{"compound": "O1-nickel dioxide", "space_group": "P-3m1", "method": "MACE-MPA-0+D3(BJ) (machine-learned potential)", "remark": "doubtful: it relaxed to a cell whose proportions differ from the given one's by over 8%", "V/N [Å^3/atom]": 11.1}
{"compound": "titanium carbide", "space_group": "P63/mmc", "system": "under 8 GPa", "expt.": "TiC (Fm-3m) at ambient pressure: volume 10.13 Å³/atom (diffraction)", "method": "MEAM (force field)", "V/N [Å^3/atom]": 10.8}
{"compound": "magnesium titanate perovskite", "space_group": "Pnma", "expt.": "MgTiO3 (R-3): volume 10.25 Å³/atom (diffraction)", "method": "GGA-PBEsol", "V/N [Å^3/atom]": 9.8}
{"compound": "ordered Sc2P0.5As0.5Bi", "space_group": "P2/m", "system": "-2% (010) biaxial strain", "method": "OFR2", "V/N [Å^3/atom]": 22.0}
{"compound": "In4GaAlP6", "space_group": "Cm", "method": "PET-MAD-S 1.6 (machine-learned potential)", "V/N [Å^3/atom]": 23.8}
{"compound": "Ag8Ni", "space_group": "I4/mmm", "method": "r²SCAN", "V/N [Å^3/atom]": 16.5}
{"compound": "ordered CsZnSb0.5P0.5", "space_group": "P-6m2", "method": "r²SCAN", "V/N [Å^3/atom]": 32.7}
{"compound": "Cu4Co3Fe3", "space_group": "P3m1", "method": "GGA-PBEsol", "V/N [Å^3/atom]": 10.9}
{"compound": "CdHg4Se2Te3", "space_group": "C2/m", "system": "at 1.5 GPa", "method": "PET-OMat-S (machine-learned potential)", "V/N [Å^3/atom]": 26.5}
{"compound": "SrCa2Tl4O9", "space_group": "R32", "method": "GGA-PBEsol", "V/N [Å^3/atom]": 15.3}
{"compound": "AuNb6Mo", "space_group": "Amm2", "method": "PET-MAD-S 1.6 (machine-learned potential)", "V/N [Å^3/atom]": 17.7}
{"compound": "tetragonal spinel V2ZnO4", "system": "+1% (001) biaxial strain", "expt.": "unstrained V2ZnO4 (Fd-3m): volume 10.62 Å³/atom (diffraction)", "method": "SevenNet-l3i5 (machine-learned potential)", "V/N [Å^3/atom]": 11.2}